Simulation summary

formula & lab value & method & cell volume per atom [A^3/atom] \\
\hline
Bi-V & Bi (R-3m): volume = 35.07 Å³/atom (78 K, diffraction) & LDA & 29.3 \\